r2SCAN run on LiZr2GaAl4 (P4/mmm, no. 123) finished: mass density = 4.48 g/cm³, cohesive energy = 4.25 eV atom⁻¹, N(EF) = 0.235 per eV per atom
r²SCAN+rVV10 run on Cs2KBiBr6 (P21/c, no. 14) finished: formation enthalpy = -1.59 eV atom⁻¹
PBEsol, at 300 K with vibrations run on ZnIn4Sb5 (I-4) finished: PBEsol volume at 300 K including vibrational effects = 33.06 Å³/atom
r2SCAN run on Na2Be(CO3)2 (C2, no. 5) (remark: without LO-TO splitting) finished: highest-frequency Γ mode without LO–TO splitting = 1589 cm⁻¹
r2SCAN run on CsLiZrTe3 (Cmcm) finished: optical dielectric constant = 9.28, frequency of the lowest-lying optical mode = 11 cm⁻¹, highest phonon frequency at Γ with the non-analytical term correction = 381 cm⁻¹, largest principal refractive index = 3.51, largest principal component of the Born dynamical charge on zirconium = 9.24 e
r2SCAN run on YPd2Ga (Fm-3m) finished: solar absorptance of a flat surface = 34 %, quasi-static Q_LSPR (−ε1/ε2) at 633 nm = 1.33, power reflection coefficient at 633 nm = 68 %, daylight transmittance at a film thickness of 10 nm = 59 %
RPBE against the same mixture run on LaNiAl4 (Cmcm), compare: mixture finished: RPBE energy relative to the mixture of competing phases = 20 meV per atom
r2SCAN run on CsGaTeSe (C2/m, no. 12) finished: r2SCAN high-frequency relative permittivity = 4.74
r2SCAN run on Rb2TiO3 (Cmcm, no. 63) finished: maximum eigenvalue of the hole effective-mass tensor = 30.31 m₀, separation ΔE between the top valence band and the next lower band at the hole band edge = 0.21 eV, smallest splitting between the lowest and next conduction bands near the conduction band minimum = 0.10 eV, smallest energy separation to the next band among states near the valence band maximum = 0.00 eV
HSE06 run on Rb3AgSn4 (Pmmn, no. 59) finished: theoretical VBM–CBM gap = 0.91 eV
PBEsol run on MgRh6Ir (Fm-3m), wavelength: 633, thickness: 10 finished: average C_abs/V of a small sphere in water (λ = 400–700 nm) = 9.2 μm² per μm³, average C_abs/V of a small sphere in water (λ = 700–1350 nm) = 1.6 μm² per μm³, average interband ε2 from 800 to 2500 nm = 80.7
r2SCAN run on RbLa2CuTe4 (Cmcm, no. 63) finished: magnetic moment per atom = 0.00 μB/atom
PBEsol run on SrMg4Sb (Cmcm) finished: magnetic moment per atom = 0.00 μB/atom
r²SCAN+D4 run on Hg3MoO6 (R3m, no. 160) finished: magnetic moment per atom = 0.00 μB/atom
r2SCAN run on Au4O(SO4) (P-4, no. 81) finished: formation enthalpy = -0.40 eV atom⁻¹
r2SCAN run on CuGa3P2S2 (P-4m2, no. 115) finished: optical dielectric constant = 8.49
r²SCAN+rVV10 run on Ba8(BrO3)(O2)2Br11 (Cm) finished: mass density = 4.67 g/cm³, cohesive energy = 4.22 eV atom⁻¹
r2SCAN run on Mn2Pt2Si (I4/mmm, no. 139) finished: atomic volume = 14.4 Å³/atom
r²SCAN+rVV10 run on LiMg2InTe3 (P3m1, no. 156) finished: mass density = 4.20 g/cm³, cohesive energy = 3.03 eV atom⁻¹
r2SCAN run on ScBeB4 (Cmmm, no. 65) finished: mass density = 3.17 g/cm³, cohesive energy = 5.95 eV atom⁻¹, N(EF) = 0.12 per eV per atom
r²SCAN+rVV10 run on Mg9Se8I2 (P-4m2, no. 115) (remark: without LO-TO splitting) finished: highest-frequency Γ mode without LO–TO splitting = 340 cm⁻¹
r²SCAN+rVV10 run on BiSeI (Pnma) finished: atomic volume = 33.0 Å³/atom; vs observed: volume 32.34 Å³/atom (293 K, diffraction)
r2SCAN run on K2HgBi (I4/mmm, no. 139) finished: formation enthalpy = -0.37 eV atom⁻¹
HSE06 run on SrBiO2Br (Cmcm, no. 63) (remark: without LO-TO splitting) finished: highest-frequency Γ mode without LO–TO splitting = 570 cm⁻¹
G0W0 with spin-orbit coupling run on Mg2OsH6 (R-3, no. 148) finished: theoretical VBM–CBM gap = 4.94 eV
PBEsol run on YAuSn (P63mc, no. 186) finished: phonon-limited resistivity along the most conductive direction at 300 K = 34.04 uOhm cm, ratio of the resistivity along the least conductive direction to that along the most conductive = 2.77, phonon contribution to the electrical resistivity at 77 K (Ziman formula) = 8.57 uOhm cm, phonon-limited TCR at 300 K = 0.35 % per K, electron momentum relaxation time at 300 K (Drude model) = 35.0 fs, unscreened plasma energy ħω_p calculated with the PBEsol functional = 1.80 eV
r2SCAN run on MgRuSb (F-43m) finished: magnetic moment per atom = 0.00 μB/atom
r²SCAN+D4 run on Sc2(CN2)3 (C2/m) finished: formation enthalpy = -0.89 eV atom⁻¹
r2SCAN run on L12 HfPt3 (Pm-3m, no. 221) finished: r2SCAN electron-phonon resistivity at 300 K in the lowest-resistivity direction = 7.06 uOhm cm, maximum-to-minimum directional resistivity ratio from the r²SCAN functional = 1, Ziman resistivity ρe-ph at T = 77 K (r²SCAN) = 1.37 uOhm cm, phonon-limited (1/ρ)(dρ/dT) at T = 300 K from r2SCAN = 0.35 % per K, electron momentum relaxation time at 300 K (Drude model) = 129.2 fs, r2SCAN plasma frequency = 2.32 eV
r2SCAN run on Tb3S4 (I-43d) (remark: 4f moments left out) finished: magnetic moment per atom = 0.00 μB/atom
r2SCAN run on TcRu2RhB6 (P-6m2, no. 187) finished: formation enthalpy = -0.38 eV atom⁻¹
HSE06+D3 run on PbHg2SeS2 (P1, no. 1) finished: theoretical smallest direct gap = 2.34 eV, mass density = 8.27 g/cm³, signed distance to the hull of all other phases (positive above) = 32 meV per atom